HfZr2Ti2N5 in #166
functional: DFT (PBEsol)
volume: 11 Å³ per atom

spinel CdAl2S4 in Fd-3m
functional: DFT (PBE)
volume: 20 Å³ per atom
measured: CdAl2S4 (I-4): volume 22.82 Å³/atom (diffraction)